crystal & space group & case & experiment & method & remark & result \\
\hline
CaNa2SSiTe3 & #8 & - & - & AM05 & - & mean atomic volume 28 Å^3/atom \\
Ag2Au & #12 & (001) biaxial strain, ε∥ = -2.25%, ε⊥ = 0 & - & CHGNet 0.3.0 (machine-learned potential) & - & E_strained − E_unstrained 11.59 meV/atom; average in-plane normal stress (+ tensile, − compressive) -5.256 GPa \\
Ag4GeSe6Si & #8 & - & - & DFT (LDA) & - & calculated band gap 0.0 eV \\
CdGaIrRh & #216 & - & - & DFT (LDA) & - & frequency of the lowest Γ-point optical mode (negative values denote imaginary frequencies) 150.9 cm⁻¹ \\
BaCdGa3 & I-4m2 & - & - & DFT (PBEsol) & - & mean atomic volume 23 Å^3/atom \\
AlHfPt & #194 & - & - & MS0 & - & density of states within about 0.2 eV of the Fermi energy 0.566 states/eV per atom \\
Ga6PAs5 & P-4m2 & - & - & hybrid DFT (HSE06) & - & calculated smallest direct gap 1.597 eV \\
Bi2In2Se5 & #164 & - & - & DFT (LDA) & - & VRH shear modulus G 23.10 GPa; Hill-averaged Young's modulus 60.46 GPa; single-crystal elastic constant C11 88.10 GPa; single-crystal elastic constant C12 35.26 GPa; single-crystal elastic constant C13 41.05 GPa; single-crystal elastic constant C33 65.81 GPa \\
Cl6HfLi2 & #148 & - & - & DD-r2SCANH & - & calculated band gap 7.4 eV \\
MgCdGe2P3As & P1 & +1.5% uniaxial strain along [010] & - & DFT (PBEsol) & without LO-TO splitting & maximum zone-center phonon frequency (no LO-TO splitting) 372 cm⁻¹ \\
L12 Co3Ta & - & - & - & OFR2 & - & calculated band gap 0.0 eV \\
α-quartz O2Si & - & applied [1-100]–[0001] shear of +6.75% & unstrained O2Si (P3221): highest zone-centre phonon = 1157 cm⁻¹ (1.5 K, infrared reflectivity fit) & DFT (r2SCAN) & without LO-TO splitting & maximum zone-center phonon frequency (no LO-TO splitting) 1189 cm⁻¹ \\
CGaNbSc2 & #123 & - & - & DFT (PBEsol) & - & frequency of the lowest Γ-point optical mode (negative values denote imaginary frequencies) 116.8 cm⁻¹ \\
Br6CaSn2 & #166 & - & - & DFT (LDA) & doubtful & harmonic mean of the directional hole effective masses 0.787 m₀ \\
MgNi2In & P63/mmc & - & - & SevenNet-0 (machine-learned potential) & - & frequency of the lowest Γ-point optical mode (negative values denote imaginary frequencies) 76.99 cm⁻¹ \\
NiRuZnZr & #47 & - & - & PET-OMat-S (machine-learned potential) & - & frequency of the lowest Γ-point optical mode (negative values denote imaginary frequencies) 138.4 cm⁻¹ \\